Calculated properties

CsAuZnSe2 (space group Cmme), +1.12% shear strain between [001] and [100]; r²SCAN+D4; calculated smallest valence-to-conduction band gap at the same k-point 2.315 eV
NaSrInF₆ (space group P312, no. 149); HSE (remark: doubtful: two programs disagree under PBEsol); calculated smallest valence-to-conduction band gap at the same k-point 7.842 eV
Mg2Ge2P3Sb (space group C2); r²SCAN; calculated smallest valence-to-conduction band gap at the same k-point 1.318 eV
AgCd₂GaTe₄ (space group I4̄2m, no. 121); HSE; calculated smallest valence-to-conduction band gap at the same k-point 1.345 eV
ScNiAs (space group F4̄3m, no. 216), ε_biax = -1.5% in the (001) plane; r²SCAN; calculated smallest valence-to-conduction band gap at the same k-point 1.352 eV
LaCuOS (space group Cmme); HISS+SOC; calculated smallest valence-to-conduction band gap at the same k-point 2.908 eV [lab value: LaCuOS (P4/nmm): band gap = 3.1 eV]
CaSn₂S₃ (space group I4/mmm, no. 139); r²SCAN; calculated smallest valence-to-conduction band gap at the same k-point 0.359 eV
ZrSn₂S₂Se₄ (space group P3̄m1, no. 164); LDA (VWN) (remark: doubtful: the gap is so narrow that the bands may be crossed or inverted); calculated smallest valence-to-conduction band gap at the same k-point 0.660 eV
SrMgS₂O₈ (space group R3̄, no. 148); RS-DDH; calculated smallest valence-to-conduction band gap at the same k-point 10.26 eV
K3ClBr2 (space group P-3m1); optB88-vdW; calculated smallest valence-to-conduction band gap at the same k-point 4.490 eV
Cd₃Hg₂SeTe₄ (space group R3m, no. 160); HISS; calculated smallest valence-to-conduction band gap at the same k-point 0.960 eV; mh* (harmonic average over directions) 0.165 m_0
Al₂Se₅ (space group I4/m, no. 87), ε_biax = +0.5% in the (001) plane; HISS; calculated smallest valence-to-conduction band gap at the same k-point 2.814 eV
RbLi₂BiBr₃Cl₃ (space group P1, no. 1), ε_biax = -1% in the (100) plane; GGA-PBEsol; calculated smallest valence-to-conduction band gap at the same k-point 3.590 eV
zirconium titanate (space group C2, no. 5), ε_biax = +1.5% in the (001) plane; HSE; calculated smallest valence-to-conduction band gap at the same k-point 4.760 eV [lab value: unstrained ZrTiO4 (alloy, Pbcn): band gap = 3.65 eV (diffuse reflectance at room temperature)]
Cs2PbH4 (space group I4/mmm); GGA-PBEsol; calculated smallest valence-to-conduction band gap at the same k-point 0.180 eV
strontium hafnate (space group R3̄c, no. 167), lattice fixed to that of SrTiO₃; DD-RSH-CAM; calculated smallest valence-to-conduction band gap at the same k-point 7.426 eV [lab value: SrHfO3 (Pnma): band gap = 6.1 eV (film, spectroscopic ellipsometry)]
Na₂Au₂SnPbO₄ (space group C2, no. 5); GGA-PBEsol; calculated smallest valence-to-conduction band gap at the same k-point 1.050 eV
silver tetraiodomercurate (space group P4̄2m, no. 111); HSE; calculated smallest valence-to-conduction band gap at the same k-point 2.071 eV [lab value: Ag2HgI4 (I-4): band gap = 2.45 eV (nanostructure, diffuse reflectance)]
ScBiO₃ (space group Cc, no. 9); r²SCAN; calculated smallest valence-to-conduction band gap at the same k-point 3.379 eV
LiIrSe₂ (space group R3̄m, no. 166), ε_biax = +3% in the (112̄0) plane; GLLB-SC; calculated smallest valence-to-conduction band gap at the same k-point 1.574 eV
MoWSe₆ (space group P4/n, no. 85); GGA-PBEsol (remark: doubtful: it relaxed to a cell whose proportions differ from the given one's by over 8%); calculated smallest valence-to-conduction band gap at the same k-point 0.470 eV
NaPt₂Se₃ (space group R3̄m, no. 166); LDA; calculated smallest valence-to-conduction band gap at the same k-point 0.453 eV
calcium peroxide (space group Cmcm, no. 63); HSEsol; calculated smallest valence-to-conduction band gap at the same k-point 4.952 eV
HfZrPtS₆ (space group P3m1, no. 156), ε_biax = +1.5% in the (0001) plane; r²SCAN+D3(BJ); calculated smallest valence-to-conduction band gap at the same k-point 1.446 eV